crystal; space group; theory; cell volume per atom [Å³ per atom]; measured
CoPdCl6; R-3; r2SCAN+U; 21.1; -
tetragonal Ca12Ni2Sb3; I4/mmm, #139; r²SCAN; 30.2; -
cubic V6PdHg; Pm-3, #200; r²SCAN; 14.6; -
tetragonal CsH4IF4; I-4m2, #119; PBE; 25.5; -
RhVO4; P21; r2SCAN+rVV10; 10.0; -
Cs2MgF4; I4/mmm; r2SCAN+rVV10; 17.9; -
orthorhombic CsPbBr3; -; PBE; 40.4; volume 39.66 Å³/atom (293 K, diffraction)
hexagonal Li2C8(CO3); P-6, #174; r2SCAN+rVV10; 9.6; -
tetragonal Ni2CuZn; P4/mmm, #123; r²SCAN; 11.2; -
PtHf2O6; P42/mnm; r²SCAN; 12.1; -
cubic CrSbSe; P2_13, #198; PBE; 21.8; -
monoclinic Tl2BiF5; C2/c, #15; PBE; 21.0; -